{"compound": "Al₄CuNi₅ (101) surface", "space_group": "P4/mmm, tetragonal", "system": "11.3-Å-thick slab", "method": "LDA", "electron work function [eV]": 4.35}
{"compound": "V₃Ti (100) surface", "space_group": "P4/nmm, tetragonal", "system": "8.9-Å-thick slab", "method": "r2SCAN", "electron work function [eV]": 3.55}
{"compound": "Ga₄CoCa (001) surface", "space_group": "Pmma, orthorhombic", "system": "13.5-Å-thick slab", "method": "r2SCAN", "electron work function [eV]": 3.14}
{"compound": "Pd₂Pt₃Fe₄ (001) surface", "space_group": "C2/m, monoclinic", "system": "23.0-Å-thick slab", "method": "PBEsol", "electron work function [eV]": 4.93}
{"compound": "ZnYMgCa", "system": "(110)-oriented film, about 10 Å thick, with scandium in place of the outermost calcium", "method": "PBEsol", "electron work function [eV]": 3.36}
{"compound": "Ga₂MnMg₆", "system": "(10-10)-oriented film, ~14 Å thick, indexed on the ordered crystal's axes, outermost Ga replaced by Al", "method": "PBEsol", "electron work function [eV]": 3.91}
{"compound": "BiPt₂Y₂ (100) surface", "space_group": "P4/mbm, tetragonal", "system": "15.8-Å-thick slab", "method": "r2SCAN", "electron work function [eV]": 3.29}
{"compound": "SnPtO4", "space_group": "Cmmm", "system": "(010) surface, 6.6 Å film", "method": "optB88-vdW", "electron work function [eV]": 6.53}
{"compound": "CuPd₂Fe (100) surface", "space_group": "I4/mmm, tetragonal", "system": "3.9-Å-thick slab", "method": "HSE06", "remark": "doubtful", "electron work function [eV]": 4.74}
{"compound": "CrNb₂TaN₂ (100) surface", "space_group": "P4/nmm, tetragonal", "system": "6.1-Å-thick slab", "method": "HSE06", "electron work function [eV]": 3.56}
{"compound": "Rh₄Sc (110) surface", "space_group": "I4/m, tetragonal", "system": "4.3-Å-thick slab", "method": "HSE06", "remark": "doubtful", "electron work function [eV]": 4.23}
{"compound": "HfTiGe", "space_group": "P-62m", "system": "(10-10) surface, 12.1 Å film", "method": "HSE06", "electron work function [eV]": 3.80}
{"compound": "AuFe₂Zr₃", "system": "(101)-oriented film, ~9 Å thick, indexed on the ordered crystal's axes, outermost Fe replaced by Co", "method": "PBEsol", "electron work function [eV]": 3.98}
{"compound": "MoTi₅ (001) surface", "space_group": "P-1, triclinic", "system": "19.8-Å-thick slab", "method": "WC", "electron work function [eV]": 3.60}
{"compound": "Ni₅Pd (11-20) surface", "space_group": "P-6m2, hexagonal", "system": "3.8-Å-thick slab", "method": "HISS", "electron work function [eV]": 4.44}
{"compound": "MoVAs₄ (010) surface", "space_group": "Cm, monoclinic", "system": "8.2-Å-thick slab", "method": "PBEsol", "electron work function [eV]": 4.67}
{"compound": "D024 Pt₃Ti (0001) surface", "system": "4.5-Å-thick slab", "method": "HSEsol", "electron work function [eV]": 5.59, "observed": "Pt3Ti (Pm-3m): work function = 5.02 eV (single crystal, (111) face, ultraviolet photoelectron spectroscopy)"}
{"compound": "RuMo (100) surface", "space_group": "C2, monoclinic", "system": "10.5-Å-thick slab", "method": "r2SCAN", "electron work function [eV]": 4.27}
{"compound": "Nb₂ZrN (100) surface", "space_group": "P4/nmm, tetragonal", "system": "9.8-Å-thick slab", "method": "PBEsol", "electron work function [eV]": 3.51}
{"compound": "La₂Mg₆Ge₃", "system": "(10-10)-oriented film, film thickness ~7 Å, plane indexed on the ordered lattice", "method": "v2-sregTM", "electron work function [eV]": 3.78}
{"compound": "Nb₂CSSe", "space_group": "P3m1, trigonal", "system": "nanosheet, number of layers: 1", "method": "r2SCAN+rVV10", "remark": "doubtful", "electron work function [eV]": 5.17}
{"compound": "OsLaGe₃ (100) surface", "space_group": "I4mm, tetragonal", "system": "4.4-Å-thick slab", "method": "r2SCAN+D3(BJ)", "electron work function [eV]": 4.15}
{"compound": "GeTe", "system": "Br substituting for Te (2-fold site) in a sheet, 1 in 16", "method": "rev-vdW-DF2", "remark": "doubtful", "electron work function [eV]": 4.37}
{"compound": "Sn₃Ti₂S₆Se₄", "space_group": "C2/m, monoclinic", "system": "nanosheet, 2 monolayers", "method": "TM", "electron work function [eV]": 5.97}
{"compound": "Y₂BaS₃ (10-10) surface", "space_group": "P-3m1, trigonal", "system": "6.9-Å-thick slab", "method": "PBEsol", "electron work function [eV]": 3.72}
{"compound": "Ni₂SeTe₂ (001) surface", "space_group": "P-1, triclinic", "system": "14.9-Å-thick slab", "method": "HSE06", "electron work function [eV]": 4.90}
{"compound": "ZnAu₅Sr (100) surface", "space_group": "I-4m2, tetragonal", "system": "10.7-Å-thick slab", "method": "r2SCAN", "electron work function [eV]": 4.51}
{"compound": "VNbSb₄ (010) surface", "space_group": "Cm, monoclinic", "system": "3.6-Å-thick slab", "method": "r2SCAN", "electron work function [eV]": 4.71}
{"compound": "Ir3Rh5", "space_group": "P4/mmm", "system": "(110) surface, 5.7 Å film", "method": "r2SCAN", "electron work function [eV]": 5.12}
{"compound": "SnAgSc (11-20) surface", "space_group": "P-6m2, hexagonal", "system": "11.7-Å-thick slab", "method": "HSE06", "electron work function [eV]": 4.27}
{"compound": "In₆TiSc₅ (001) surface", "space_group": "Immm, orthorhombic", "system": "6.6-Å-thick slab", "method": "HISS", "electron work function [eV]": 3.92}
{"compound": "Zn₃YCa₂ (110) surface", "space_group": "P4/mmm, tetragonal", "system": "10.1-Å-thick slab", "method": "r2SCAN", "electron work function [eV]": 3.27}